MnZr3O (Pm-3m, #221) (-2% uniaxial strain along [110]) was studied in DFT (r2SCAN), where its crystal density equals 6.546 g/cm³, its average distance from each atom to its closest neighbor equals 2.390 Å, its minimum first-shell coordination distance d_min of O equals 2.209 Å, its longest O bond length in the first coordination shell equals 2.240 Å and its mean lateral strain ε_lat equals 0.665 %.
Within PET-OMat-S (machine-learned potential), Pd5TiP (P4/mmm, #123) is found to have a Hill shear modulus of 58.35 GPa, an aggregate Young's modulus Y (VRH) of 156.6 GPa, an elastic modulus C11 of 221.8 GPa, an elastic modulus C12 of 141.5 GPa, an elastic modulus C13 of 130.1 GPa and an elastic modulus C33 of 240.6 GPa.
Within DFT (PBEsol), Co4Lu2GdLaSi4 (Imm2, #44) is found to have a heat of formation of -0.8 eV atom⁻¹.
Within hybrid DFT (HSE06), AlCu2Co2 (I4/mmm, #139) (remark: doubtful) is found to have an atomic volume of 13 A^3/atom.
WN (P6_3mc, #186) was studied in TPSS, where its atomic volume equals 12 A^3/atom. In experiments on WN (P-6m2), the volume is 10.23 Å³/atom (diffraction).
Within DFT (PBEsol), Al5IrTi (P4/mmm, #123) is found to have a heat of formation of -0.5 eV atom⁻¹.
Y2BaO2 (I4/mmm, #139) was studied in MACE-MPA-0 (machine-learned potential), where its heat of formation equals -2.4 eV atom⁻¹.
MnScCsCl6 (P312, #149) was studied in MACE-MPA-0 (machine-learned potential), where its atomic volume equals 37 A^3/atom.
TiCu2Al (Fm-3m) (+1% biaxial strain in the (110) plane) was studied in DFT (PBEsol), where its atomic volume equals 13 A^3/atom. In experiments on unstrained TiCu2Al (Fm-3m), the volume is 13.66 Å³/atom (diffraction).
Ti3Ta (I4/mmm, #139) (on the lattice of TaAl3) was studied in DFT (PBEsol), where its calculated electronic band gap equals 0.0 eV. Measurements on unstrained Ti3Ta (phase not stated) find a band gap of 0 eV (a metal, no gap).
Within MACE-MPA-0 (machine-learned potential), Pt2WTi3 (P4/mmm, #123) is found to have a heat of formation of -0.7 eV atom⁻¹.
Within r2SCAN+rVV10, ScSr2SbO6 (I4/m, #87) (+0.8% biaxial strain in the (110) plane) is found to have an atomic volume of 13 A^3/atom.